CrTiCN (Pmmm, #47); PBEsol; volume 9.1 Å³ per atom
cubic gallium phosphide, -2% (001) biaxial strain; GFN1-xTB (tight binding) (remark: without LO-TO splitting); highest zone-center phonon 313 cm⁻¹; vs experiment: unstrained GaP (zinc blende, F-43m): highest zone-centre phonon = 367.3 cm⁻¹ (300 K, Raman scattering)
SnSi₂CGe₂ (Imm2, #44); PBE; density of states within about 0.2 eV of the Fermi level 0.232 states/eV per atom
ordered In₀.₇₅Ga₀.₂₅N (Pm, #6), shear strain of +3.6% between the [010] and [100] directions; PBEsol0; theoretical band gap 1.66 eV
Ge₅C (P6̄2m, #189); GFN1-xTB (tight binding); lowest optical phonon at the zone centre (negative if imaginary) 60.70 cm⁻¹
Y3In4AlN8 (C222); PBEsol; longest distance from Al to its first shell of neighbours 2.236 Å
CsKPdBr₄ (Pmmm, #47), shear strain of +4.5% between the [100] and [010] directions; PBE; energy relative to the unstrained cell 0.867 meV/atom; shear stress 0.153 GPa
TaMoSe₂Te₂ (P3m1, #156), +2.4% (0001) biaxial strain; WC; density of states within about 0.2 eV of the Fermi level 0.518 states/eV per atom
face-centered cubic barium; PBE; volume 63.8 Å³ per atom; vs experiment: Ba (Im-3m): volume = 63.44 Å³/atom (300 K, diffraction)
TiSiC₂ (R3m, #160); r2SCAN; volume 11.7 Å³ per atom
Pb₂SnNbO₆ (P4/mmm, #123), under 15 GPa; LDA; lattice constant a 3.941 Å; lattice constant c 7.877 Å; density 9.797 g/cm³; mean distance to the nearest neighbour 2.125 Å; shortest distance from O to its first shell of neighbours 1.949 Å; longest distance from O to its first shell of neighbours 1.990 Å
Cd₃SSeTe (P3m1, #156); revPBE+D3; volume 28.7 Å³ per atom
InPS₂ (P6̄m2, #187); SevenNet-l3i5 (machine-learned potential); volume 20.6 Å³ per atom
ordered Si₀.₁₂₅Ge₀.₈₇₅ (P3m1, #156); HSE03; theoretical band gap 0.57 eV
Sn7Se6Te (C2/m); LDA; formation energy -0.36 eV per atom
HfNiPb (F4̄3m, #216); GW (G0W0@PBE); theoretical smallest direct gap 1.839 eV